Simulation summary

Compound  Space group  System  Functional  Remark  Result  observed
rhombohedral V₄Cr  No. 166  under +2.25% shear between [112̄0] and [0001]  MACE-MPA-0 (machine-learned potential)  without LO-TO splitting  highest-frequency Γ mode without LO–TO splitting 293 cm-1  -
tetragonal VRuGa  No. 107  -  HSE06  -  mean atomic volume 13.4 Å³ per atom  -
orthorhombic Mo₃AlGa₂Sb₃  No. 42  ε_biax = -2.4% in the (100) plane, all other strains zero  optB86b-vdW  -  calculated electronic band gap 0.00 eV  -
tetragonal Cs₂MoF₅  No. 123  +0.75% (001) biaxial strain  HSE06  not the ground state  magnetic moment per atom 0.38 μB/atom  -
monoclinic Fe₂Ga₂Si  No. 12  -  optB86b-vdW  -  mean density of states in a window of roughly ±0.4 eV centred on EF 0.971 states/eV per atom  -
tetragonal ZrTaMo₂Ge₂  No. 99  -  PET-OMat-S (machine-learned potential)  doubtful: the cell is unstable against strain in DFT  elastic modulus C11 202.1 GPa; elastic modulus C12 228.5 GPa; elastic modulus C13 102.2 GPa; elastic modulus C33 343.3 GPa; elastic modulus C44 69.09 GPa  -
triclinic Na₂InYIBr₅  No. 1  with the lattice vectors of Na₂InSbIBr₅  r2SCAN  -  static relative permittivity 9.7  -
tetragonal TaMn₂Ga  No. 123  -  r2SCAN+rVV10  -  magnetic moment per atom 0.75 μB/atom  -
La3O4I  P4/mmm  -  LDA  -  calculated electronic band gap 2.68 eV  -
BaSn3Te4  Cmmm  -  PBEsol  doubtful: the gap is so narrow that the bands may be inverted  average electron effective mass 0.10 m_e  -
cubic ZrAuAl  No. 216  -  HSE06  -  calculated electronic band gap 0.90 eV  -
cubic Cr₂Pt  No. 227  -  HSE06  -  mean density of states in a window of roughly ±0.2 eV centred on EF 0.811 states/eV per atom; GH 90.26 GPa; Young's modulus (Voigt–Reuss–Hill average) 244.6 GPa; elastic modulus C11 436.6 GPa; elastic modulus C12 202.9 GPa; elastic modulus C44 75.88 GPa  -
orthorhombic InS  No. 58  -  DD-r2SCANH  doubtful: the result may owe much to the strain of another method's geometry  calculated direct band gap 2.808 eV  smallest direct gap = 2.58 eV (orthorhombic, single crystal, 10 K, optical absorption)
YScIn2N4  I4/mmm  -  rSCAN  -  average electron effective mass 0.09 m_e  -
rhombohedral Hf₂GaC  No. 166  -  SevenNet-l3i5 (machine-learned potential)  without LO-TO splitting  highest-frequency Γ mode without LO–TO splitting 496 cm-1  -
tetragonal YCoAl₅  No. 123  -  r2SCAN  -  resistivity ρ at 300 K 10.0 μΩ cm  -
hexagonal TiTaCu₂  No. 187  -  HSE06  -  mean density of states in a window of roughly ±0.2 eV centred on EF 0.723 states/eV per atom  -
orthorhombic CdZn₃S₂Se₂  No. 38  -  PET-OMat-S (machine-learned potential)  -  formation enthalpy -0.71 eV per atom  -
orthorhombic Ga₂BiSbS₈  No. 65  -  optB86b-vdW  -  mean density of states in a window of roughly ±0.4 eV centred on EF 0.497 states/eV per atom  -
tetragonal CuAuZnSiSe₄  No. 82  -  PET-MAD-S 1.6 (machine-learned potential)  without LO-TO splitting  highest-frequency Γ mode without LO–TO splitting 369 cm-1  -
hexagonal AlB₂  No. 191  under uniaxial strain of +2.4% in the [112̄0] direction  MACE-MPA-0 (machine-learned potential)  -  lowest optical phonon frequency at Γ (imaginary shown as negative) 227.5 cm-1  -
SnZr3STe7  P3m1  -1.2% biaxial strain in the (0001) plane  r2SCAN+rVV10  -  lowest optical phonon frequency at Γ (imaginary shown as negative) 13.81 cm-1  -
rhombohedral Na₃MoO₃F₃  No. 146  -1.5% (0001) biaxial strain  PBEsol  -  static relative permittivity 6.3  -
monoclinic Cu₂In  No. 15  -1.2% (010) biaxial strain  PBEsol  without LO-TO splitting  highest-frequency Γ mode without LO–TO splitting 217 cm-1  -
monoclinic KCd₂InTeSe₃  No. 8  -  MACE-MPA-0 (machine-learned potential)  -  formation enthalpy -0.67 eV per atom  -
rhombohedral Be₂Cd₃STe₄  No. 160  -  PBEsol  -  lowest optical phonon frequency at Γ (imaginary shown as negative) -74.49 cm-1  -
monoclinic AsSeI  No. 11  -  r2SCAN  doubtful  orientationally averaged effective hole mass (harmonic average) 0.754 m_e  -
Zn2Cd2SeTe3  C2  on the lattice of Zn2Cd2STe3  mBJ  -  calculated direct band gap 2.029 eV  -
monoclinic CsLiZnS₂  No. 15  -  PBEsol  -  calculated electronic band gap 2.88 eV  -
hexagonal Hf₂GaN  No. 194  under uniaxial strain of +1.5% in the [11̄00] direction  WC  doubtful  mean density of states in a window of roughly ±0.2 eV centred on EF 0.303 states/eV per atom  -
hexagonal Y₃PdZn₃Si₂  No. 189  -  PET-OMat-S (machine-learned potential)  -  lowest optical phonon frequency at Γ (imaginary shown as negative) 109.0 cm-1  -
tetragonal PbGe₇  No. 115  -  PBEsol  without LO-TO splitting  highest-frequency Γ mode without LO–TO splitting 264 cm-1  -